First-principles data

| Crystal | Space group | Case | Method | Remark | Result | experiment |
|---|---|---|---|---|---|---|
| Ta4CN | P-3m1 | neutral N vacancy, relative to the pure elements, supercell of 24 atoms | PET-OMat-S (machine-learned potential) | - | ΔEf 2.5 eV | - |
| Pt (110) | Fm-3m | film thickness 12.6 Å | GGA-PBE | - | density of states within about 0.2 eV of the Fermi energy 1.905 states/eV per atom | - |
| CsCl-type TaMo (110) | - | film thickness 9.0 Å | GGA-PBE | - | calculated energy gap 0.0 eV | - |
| Si2CGe (11-20) | R3m | film thickness 5.3 Å | PET-OMat-S (machine-learned potential) | - | surface formation energy 1.2 J/m² | - |
| Sn3SiS8 | - | sheet | GGA-PBEsol | - | E_vac − E_CBM 5.4 eV | - |
| Nb2Si3C5 | R3m | - | MACE-MPA-0 (machine-learned potential) | - | ΔEf 0.0 eV/atom | - |
| WMo3S6Se2 | Cm | neutral Mo vacancy (site 1 of 3), relative to the pure elements, supercell of 24 atoms | vdW-DF-C09 | - | ΔEf 5.8 eV | - |
| wurtzite CdTe (10-10) | - | film thickness 4.0 Å | revPBE | - | calculated energy gap 1.9 eV | CdTe (P63mc): band gap = 1.47 eV (film, UV-Vis absorption) |
| W3MoS4Se4 | Pm | - | GFN1-xTB (tight binding) | doubtful: it relaxed to a cell whose proportions differ from the given one's by over 8% | calculated widest gap in the density of states around EF 1.283 eV; calculated HOMO-LUMO gap 1.283 eV | - |
| TiWRu2 | P4/mmm | - | GGA-PBEsol | - | lattice parameter along the a axis 2.955 Å; c 6.558 Å; crystal density 12.58 g/cm³; average distance from each atom to its closest neighbor 2.623 Å; shortest interatomic distance 2.589 Å | - |
| WMoSeTe3 | P3m1 | neutral W-on-Se antisite defect, 24-atom supercell | rev-vdW-DF2 | - | mean outward NN displacement Δr around the defect -0.168 Å; max. displacement of host atoms 0.171 Å | - |
| Th2Al | I4/mcm | (101) surface, 6.7 Å film | r²SCAN | - | surface formation energy 1.3 J/m² | - |
| W2MoSi6 (001) | C222 | film thickness 19.8 Å | r²SCAN | doubtful: it includes the strain energy of another functional's geometry | surface formation energy 2.1 J/m² | - |
| Al3GaO6 | R3 | Al-site Zn (site 3 of 3), 1 out of 12 | GGA-PBEsol | - | cell spin magnetic moment 0.999 μ_B; maximum spin magnetic moment on a single atom 0.116 μ_B | - |
| Y2NP | R-3m | Y-site La, 1 out of 14 | GGA-PBEsol | - | density of states within about 0.4 eV of the Fermi energy 0.160 states/eV per atom | - |
| NbReS4 | - | Nb-site Ta in a sheet, 16.7% Ta doping | GGA-PBEsol | - | thickness excluding van der Waals radii 3.192 Å; average distance from the dopant site to its 6 nearest neighbors 2.434 Å; relative change in area per atom 0.029 % | - |
| MnCu (11-20) | R-3m | film thickness 6.4 Å | GGA-PBE | not the ground state | surface formation energy 1.6 J/m² | - |
| corundum-type Rh2O3 (0001) | - | film thickness 6.9 Å | GGA-PBEsol | - | surface formation energy 1.5 J/m² | - |
| AlBP2 | P3m1 | Si substituting for B (site 3 of 3), 1 in 9 | HSE | - | calculated widest gap in the density of states around EF 0.871 eV; calculated HOMO-LUMO gap 0.000 eV | - |
| CoNiCu (11-20) | P3m1 | film thickness 6.3 Å | GGA-PBE | - | surface formation energy 2.0 J/m² | - |
| NbP2 | C2/m | - | PET-MAD-S 1.6 (machine-learned potential) | - | ΔEf -0.8 eV/atom | - |
| GeSb2Se2Te2 | R3m | sheet, layer count 1 | rev-vdW-DF2 | - | ΔEf -0.1 eV/atom | - |
| H4FeMnO4 | P2/m | - | HSE | not the ground state | calculated energy gap 2.5 eV | - |
| zinc-blende GaP | - | - | revPBE | - | calculated minimum vertical band gap 1.745 eV | smallest direct gap = 2.9 eV (sphalerite) |